PET-OMat-S+D3(BJ) (machine-learned potential) predicts that NbTa3O10 [Cm, No. 8] has a mean atomic volume of 14.1 Å^3/atom.
r2SCAN+D3(BJ) predicts that C4Cl3CoO4Si [R3] has a mean atomic volume of 18.8 Å^3/atom.
DFT-PBEsol predicts that VHf6Sb2 [P-62m, No. 189] has a mean atomic volume of 20.6 Å^3/atom.
DFT-PBEsol gives CoCeSi [P4/nmm, No. 129] a mean atomic volume of 17.4 Å^3/atom.
DFT-PBEsol predicts that MgSn2PbS4 [P2/m, No. 10] has a mean atomic volume of 22.9 Å^3/atom.
DFT (r2SCAN) predicts that SrCaY4O8 [F-43m] has a mean atomic volume of 16.3 Å^3/atom.
MACE-MPA-0 (machine-learned potential) gives VNa2S2F [C2/m, No. 12] (pressurized to 4 GPa) a mean atomic volume of 15.5 Å^3/atom.
DFT (LDA) gives Cs2InBiI6 [Fm-3m] (+3% biaxial strain in the (111) plane) a mean atomic volume of 45.8 Å^3/atom.
DFT-PBEsol gives Rh4Zn3P [I4/mmm] a mean atomic volume of 12.9 Å^3/atom.
DFT-PBEsol predicts that bcc Ag (pressurized to 5 GPa) has a mean atomic volume of 16.1 Å^3/atom. When Ag (Fm-3m) at ambient pressure is measured, the volume is 17.05 Å³/atom (293 K, diffraction).
DFT (r2SCAN) predicts that SnPbO3 [R-3, No. 148] (pressurized to 6 GPa) has a mean atomic volume of 15.0 Å^3/atom. As measured, SnPbO3 (Fd-3m) at ambient pressure has a volume of 15.39 Å³/atom (diffraction).
DFT-PBEsol gives Sn6V2Nb [C222, No. 21] a mean atomic volume of 19.5 Å^3/atom.